First-principles data

Q: What does r2SCAN give for a statistically disordered mixed crystal of BPAs (75.4% As) in F-43m?
A: The V/N is 13.2 Å^3/atom.

Task: estimate the r2SCAN+U result for BiFeO3 in P4mm.
Answer: V/N 13.3 Å^3/atom
Measurements on BiFeO3 (R3c) find a volume of 12.40 Å³/atom (10 K, diffraction).

Task: estimate the r2SCAN+U+rVV10 result for FeOBr in Pmmn.
Answer: V/N 18.0 Å^3/atom

Task: estimate the r2SCAN result for a statistically disordered mixed crystal of Zr5Ge1.5Ga1.5 in P63/mcm.
Answer: V/N 20.1 Å^3/atom

Q: What does r2SCAN give for K5Na3Mo4O16 in P1?
A: The V/N is 16.5 Å^3/atom.

Q: What does r2SCAN give for a statistically disordered mixed crystal of Ba2Sn0.222Zr0.778O4 in I4/mmm?
A: The V/N is 16.8 Å^3/atom.

Task: estimate the r2SCAN result for C1b NiMnSb.
Answer: V/N 17.0 Å^3/atom
Experiment gives NiMnSb (F-43m) a volume of 17.35 Å³/atom (diffraction).

Task: estimate the r2SCAN result for orthorhombic RuB2.
Answer: V/N 9.0 Å^3/atom
Experimentally, RuB2 (Pmmn) has a volume of 8.97 Å³/atom (diffraction).